According to PBE+D3(BJ), HfTiI8 (space group P2, #3) (-1% uniaxial strain along [100]) has a lattice constant a of 6.820 Å, a lattice constant b of 8.270 Å, a lattice parameter c of 7.036 Å, a crystal density of 5.451 g/cm³, an average nearest-neighbor distance ⟨d_NN⟩ of 2.705 Å and a shortest center-to-vertex distance in the Ti coordination polyhedron of 2.579 Å. At the GW (G₀W₀@PBE) level, BiSbSe2Te (space group R3m) (+1.5% biaxial strain in the (0001) plane) shows a calculated smallest direct gap of 0.528 eV. Experimentally, unstrained BiSbSe2Te (alloy, R-3m) has a band gap of 0.16 eV (300 K, onset of infrared transmittance). At the r²SCAN+D3(BJ) level, an atomically thin sheet of indium monosulfide (+4.5% uniaxial strain along a shortest lattice vector, other dimensions held) shows an E_vac − E_CBM of 4.56 eV. At the PBE+D3(BJ) level, 1T-PtSe2 (space group P-3m1) (-1% uniaxial strain along [0001]) shows an average strain perpendicular to the loading direction of 0.171 %. According to PBE, In3GaN4 (space group P3m1) has a formation enthalpy of 0.00 eV atom⁻¹. At the SevenNet-l3i5 (machine-learned potential) level, rocksalt indium monoselenide shows a VRH shear modulus G of 17.13 GPa, an aggregate Young's modulus Y (VRH) of 45.83 GPa, an elastic stiffness c11 of 82.47 GPa, an elastic stiffness c12 of 29.29 GPa, an elastic stiffness c44 of 12.67 GPa and a VRH Poisson's ratio of 0.338. According to CHGNet 0.3.0 (machine-learned potential), Fe7Pd (space group Cmmm) (+2% uniaxial strain along [100]) has a V/N of 12.3 Å3/atom. According to MACE-MPA-0 (machine-learned potential), Cs2Sr8Si3S5 (space group Fmm2) has a V/N of 32.4 Å3/atom.